Fe₃Co₂Pd (P3̄m1) | PBEsol | volume: 12 Å³ per atom
Cu2MnHfS4 (I-42m), -1% biaxial strain in the (010) plane | PET-OMat-S (machine-learned potential) | volume: 20 Å³ per atom
ZrRuCuAl (F4̄3m) | LDA | volume: 15 Å³ per atom
Mn4HgO5 (I4/m), no spin | PBEsol | volume: 9 Å³ per atom
Pt5SnSb (P4/mmm), at 6 GPa | OFR2 | volume: 17 Å³ per atom
CdSnSTe (Cm), at 1.5 GPa | PBEsol | volume: 24 Å³ per atom
Zr₂Co₃Ni (R3̄m) | PET-OMAD-S (machine-learned potential) | volume: 13 Å³ per atom
rocksalt gallium(II) telluride | LDA | volume: 24 Å³ per atom; vs measured: GaTe (C2/m): volume 29.94 Å³/atom (diffraction)
Pd4Co3Sn2 (C2/m) | PET-OMat-S (machine-learned potential) | volume: 15 Å³ per atom
YbFe₂Ge₂ (I4/mmm), ISPIN = 1 | r2SCAN-L | volume: 16 Å³ per atom
PdAgSn4 (P4/mmm) | PET-OMAD-S (machine-learned potential) | volume: 24 Å³ per atom
NbRu5C4 (P4/mmm) | TM | volume: 11 Å³ per atom
Y₄LuP₅ (I4/m), (001) biaxial strain, ε = +1% | PBEsol | volume: 22 Å³ per atom
Pt₈Cu (I4/mmm) | HSE06 | volume: 15 Å³ per atom
YVO4 (I41/amd), +2% biaxial strain in the (100) plane | HSE06 | volume: 14 Å³ per atom; vs measured: unstrained YVO4 (I41/amd): volume 13.28 Å³/atom (diffraction)
SrIrGe₃ (I4mm) | r2SCAN | volume: 20 Å³ per atom